r²SCAN+rVV10 gives Mn3CoP3 [Cmc21] a formation energy of -0.6 eV per atom.

r²SCAN+rVV10 predicts that manganese disulphide [R-3m] has a formation energy of -0.8 eV per atom. Experiment gives MnS2 (Pa-3) a formation enthalpy of -210 kJ/mol (298 K, thermochemical tables).

r²SCAN gives cobalt sesquioxide [C2/m] a formation energy of -1.2 eV per atom.

r²SCAN gives CaMgGe2 [Cmmm] a formation energy of -0.4 eV per atom.

r²SCAN predicts that Ti3MoN5 [I-4] has a formation energy of -1.4 eV per atom.

r²SCAN predicts that CuNbO4 [I4/mcm] has a formation energy of -1.9 eV per atom.

r²SCAN+U predicts that SrLaCoSbO6 [Pc] has a formation energy of -2.6 eV per atom.

r²SCAN+rVV10 predicts that Pt3CTe [P2_1/c] has a formation energy of -0.1 eV per atom.

r²SCAN predicts that Cu2Ti2O5 [C2/c] has a formation energy of -2.3 eV per atom.

r²SCAN+rVV10 gives Cs6O(NO3)(N3)3 [R-3c] a formation energy of -0.6 eV per atom.

r²SCAN+U predicts that Ni2Ga2O5 [I212121] has a formation energy of -1.8 eV per atom.

r²SCAN gives CuPdO2 [Pmm2] a formation energy of -0.7 eV per atom.